Simulation summary

## Cu14GeSi (Amm2)
r2SCAN results
unscreened plasma frequency: 6.34 eV
Fermi-surface rms average of v_F: 7.90 ×10⁵ m/s
product of electrical resistivity ρ and carrier mean free path λ: 10.3 ×10⁻¹⁶ Ω m²
minimum plasma frequency: 5.75 eV
maximum plasma frequency: 6.74 eV
ρ × λ (best axis): 9.30 ×10⁻¹⁶ Ω m²

## cubic B3Ca4MgN6 (Im-3m)
r2SCAN results
λ_dip (reflectance): 740 nm
R at the reflectance dip: 3 %

## AlO3Sc perovskite (Pnma)
GW (G0W0@r2SCAN) results
computed energy band gap: 7.70 eV

## triclinic Fe8O9 (P-1)
r2SCAN+U results
C45: 1.3 GPa
C46: -2.7 GPa
C56: 0.4 GPa

## monoclinic Cr5O8 (C2/m)
r2SCAN+U results
⟨V_Bader⟩(Cr): 7.4 Å3
⟨V_Bader⟩(O): 11.3 Å3

## Ag2SnCl4 (I41/amd)
r2SCAN+rVV10 results
hole effective mass in the ab plane: 1.8 mₑ
hole effective mass along the c axis: 3.6 mₑ

## orthorhombic Au5PtSc6 (Immm)
r2SCAN results
density of states at the Fermi level with spin-orbit coupling: 0.66 per eV per atom

## Sc12InAl3 (P4/mmm)
r2SCAN results
resistivity × MFP, worst axis: 27.3 ×10⁻¹⁶ Ω m²
spin polarization of the current: 16 %

## monoclinic Co(BC4N4)2·2H2O (C2)
r2SCAN+rVV10 results
average QTAIM charge of Co: 1.51 e
average QTAIM charge of B: 2.13 e
average QTAIM charge of C: 0.61 e
average QTAIM charge of O: -1.27 e
average QTAIM charge of N: -1.34 e
average QTAIM charge of H: 0.65 e

## beta-As2BaZn2 (I4/mmm)
HSE06 results
computed smallest direct band-gap energy E_g,dir: 0.82 eV
computed band gap with SOC: 0.27 eV
computed lowest direct bandgap including spin-orbit interaction: 0.76 eV
measured: band gap = 0.23 eV (tetragonal ThCr2Si2-type (beta), ceramic, four-probe dc conductivity)

## K3NS2O6·H2O (P-1)
r2SCAN shifted to the HSE06 gap results
zero-frequency electronic refractive index: 1.56
high-frequency dielectric constant ε_∞: 2.42
real refractive index (589 nm): 1.57
birefringence Δn at long wavelengths: 0.023
birefringence at a wavelength of 589 nm: 0.025
Abbe number V_d: 75

## AgF3 (Pnma)
HSE06 results
maximum absolute site-projected moment within Ag spheres: 0.89 μ_B

## orthorhombic PtSn2Sr3 (Pnma)
r2SCAN results
computed band gap with SOC: 0.00 eV

## monoclinic C5H3CuIN3S (P2_1/c)
HSE06 results
computed smallest direct band-gap energy E_g,dir: 2.44 eV
computed band gap with SOC: 2.39 eV
computed lowest direct bandgap including spin-orbit interaction: 2.43 eV

## trigonal Co2Ge2MgSr (P-3m1)
r2SCAN results
Fermi-level DOS projected onto Sr 4d orbitals (per eV per Sr atom): 0.31
Fermi-level DOS projected onto Co 3d orbitals (per eV per Co atom): 0.87
Fermi-level DOS projected onto Ge 4s orbitals (per eV per Ge atom): 0.025
Fermi-level DOS projected onto Ge 4p orbitals (per eV per Ge atom): 0.32

## tetragonal As2CoMn3 (P-4m2)
r2SCAN results
nearest-neighbour Co–As distance: 2.51 Å
nearest-neighbour Mn–As distance: 2.51 Å